crystal	symmetry	system	method	remark	result	expt.
MnBi2S4	I41/amd	Ge substituting for Bi, 1 in 8	hybrid DFT (HSE06)	-	calculated largest energy gap near the Fermi level 0.922 eV; calculated energy gap between occupied and unoccupied states 0.227 eV; net μ_spin per cell 0.999 μB; largest on-site spin moment 4.383 μB	-
Cd2Zn3S2Se3	Cm	-	DD-r2SCANH	-	calculated largest energy gap near the Fermi level 2.031 eV; calculated energy gap between occupied and unoccupied states 2.031 eV	-
Na4NpO5	I4/m, #87	F atom occupying an O lattice site (F_O) (6-fold site), sublattice concentration 1/15	hybrid DFT (HSE06)	doubtful	calculated largest energy gap near the Fermi level 1.009 eV	-
Sr2SiS4	Ama2	neutral S vacancy (3-fold site), 28-atom cell	TASK	-	calculated largest energy gap near the Fermi level 3.440 eV; calculated energy gap between occupied and unoccupied states 3.440 eV	Sr2SiS4 (P21/m): optical gap = 4.35 eV (roughly, the onset of absorption, at an unstated temperature, by diffuse reflectance, on a powder)
BaGaBO3F2	P63/m, #176	-	DD-RSH-CAM	-	calculated largest energy gap near the Fermi level 9.802 eV; calculated energy gap between occupied and unoccupied states 9.802 eV	-
Mg2CdZn5O8	P3m1	neutral Zn vacancy (site 1 of 5), 64-atom cell	hybrid DFT (HSE06)	-	calculated largest energy gap near the Fermi level 0.774 eV; calculated energy gap between occupied and unoccupied states 0.554 eV; net μ_spin per cell 2 μB; largest on-site spin moment 0.595 μB	-
RbPb2Br5	Fmmm, #69	In atom occupying a Pb lattice site (In_Pb), sublattice concentration 1/8	DFT (r2SCAN)	-	calculated largest energy gap near the Fermi level 1.701 eV; calculated energy gap between occupied and unoccupied states 0.650 eV	undoped RbPb2Br5 (tetragonal layered, I4/mcm): optical gap = 3.51 eV (powder, optical absorption spectroscopy)
cassiterite (stannic oxide)	-	-	PBE0+SOC	-	calculated largest energy gap near the Fermi level 3.670 eV; calculated energy gap between occupied and unoccupied states 3.670 eV	band gap = 3.5 eV (n-type electrode)
LiCaAlN2	P21/c	In substituting for Ca, 1 in 8	hybrid DFT (HSE06)	-	calculated largest energy gap near the Fermi level 1.879 eV; calculated energy gap between occupied and unoccupied states 0.690 eV; net μ_spin per cell 1 μB; largest on-site spin moment 0.158 μB	-
orthorhombic iron disilicide	-	-	hybrid DFT (HSE06)	-	calculated largest energy gap near the Fermi level 1.665 eV; calculated energy gap between occupied and unoccupied states 1.665 eV	band gap = 0.85 eV (β, direct)
ordered In0.5Ga0.5N	Pc, #7	neutral Ga-site vacancy (V_Ga) (site 1 of 2), calculated in a cell of 32 atoms	hybrid DFT (HSE06)	-	calculated largest energy gap near the Fermi level 0.235 eV; calculated energy gap between occupied and unoccupied states 0.235 eV; net μ_spin per cell 3 μB; largest on-site spin moment 0.656 μB	In0.5Ga0.5N (alloy, wurtzite, P63mc): band gap = 1.75 eV (film, 295 K, optical absorption)
hexagonal gallium(II) sulfide	-	Zr atom occupying a Ga lattice site (Zr_Ga), sublattice concentration 1/16	r2SCAN+D3(BJ)	-	calculated largest energy gap near the Fermi level 1.062 eV; calculated energy gap between occupied and unoccupied states 0.000 eV	undoped GaS (P63/mmc): band gap = 2.5 eV
silicon-I	-	substitutional Mo (Mo_Si), sublattice concentration 1/54	hybrid DFT (HSE06)	-	calculated largest energy gap near the Fermi level 1.352 eV; calculated energy gap between occupied and unoccupied states 1.352 eV; net μ_spin per cell 2 μB; largest on-site spin moment 1.201 μB	undoped Si (crystalline, Fd-3m): band gap = 1.1 eV
ordered Sn0.75Ge0.25SSe	P2/m, #10	Te atom occupying a S lattice site (Te_S) (next to 3 Sn), sublattice concentration 1/8	r2SCAN+D3(BJ)	-	calculated largest energy gap near the Fermi level 0.541 eV; calculated energy gap between occupied and unoccupied states 0.541 eV	-
K2TeBr4I2	C2/m	-	r2SCAN+rVV10	-	calculated largest energy gap near the Fermi level 1.907 eV; calculated energy gap between occupied and unoccupied states 1.907 eV	-
chalcopyrite zinc silicon arsenide	-	Ni atom occupying a Zn lattice site (Ni_Zn), sublattice concentration 1/8	DSH	doubtful	calculated largest energy gap near the Fermi level 0.900 eV; calculated energy gap between occupied and unoccupied states 0.000 eV	undoped ZnSiAs2 (chalcopyrite, I-42d): band gap = 1.7 eV (298 K)
zinc-blende InSb	F-43m	N substituting for Sb, 1 in 16	r2SCAN50	-	calculated largest energy gap near the Fermi level 1.422 eV; calculated energy gap between occupied and unoccupied states 1.422 eV	undoped InSb (zincblende, F-43m): band gap = 0.18 eV (298 K)
Ga2S2Te	I41md, #109	-	hybrid DFT (HSE06)	-	calculated largest energy gap near the Fermi level 3.050 eV; calculated energy gap between occupied and unoccupied states 3.050 eV	-
SrHfO3 (strontium hafnate)	Pnma, #62	Mn atom occupying a Hf lattice site (Mn_Hf), sublattice concentration 1/8	DD-r2SCANH	-	calculated largest energy gap near the Fermi level 4.087 eV; calculated energy gap between occupied and unoccupied states 4.087 eV; net μ_spin per cell 3 μB; largest on-site spin moment 2.862 μB	SrHfO3 (Pnma): band gap = 6.1 eV (film, spectroscopic ellipsometry)
O1-nickel dioxide	P-3m1, #164	Ru atom occupying a Ni lattice site (Ru_Ni), sublattice concentration 1/9	r2SCAN+D3(BJ)	-	calculated largest energy gap near the Fermi level 0.281 eV; calculated energy gap between occupied and unoccupied states 0.110 eV	-
ordered ZnS0.5Se0.25Te0.25	Pm, #6	P atom occupying a S lattice site (P_S) (site 1 of 2), 1-in-8 substitution, -2.4% biaxial epitaxial strain on (001), i.e. {10-10} referred to the hexagonal parent cell	hybrid DFT (HSE06)	-	calculated largest energy gap near the Fermi level 1.878 eV; calculated energy gap between occupied and unoccupied states 0.000 eV	-
ordered Na0.5Li0.5YF4	Cmcm, #63	neutral F-site vacancy (V_F) (next to 2 Y), calculated in a cell of 24 atoms	hybrid DFT (HSE06)	-	calculated largest energy gap near the Fermi level 6.558 eV; calculated energy gap between occupied and unoccupied states 1.284 eV; net μ_spin per cell 1 μB; largest on-site spin moment 0.068 μB	-
Sr5LuO12	Cm	close pair	DFT (PBEsol)	-	calculated largest energy gap near the Fermi level 2.499 eV; calculated energy gap between occupied and unoccupied states 2.499 eV	-
BaCa2As2O8	R-3	neutral As vacancy, 26-atom cell	optB88-vdW	doubtful: the cell, or its vacuum, may be too small for this result	calculated largest energy gap near the Fermi level 2.284 eV; calculated energy gap between occupied and unoccupied states 0.802 eV	-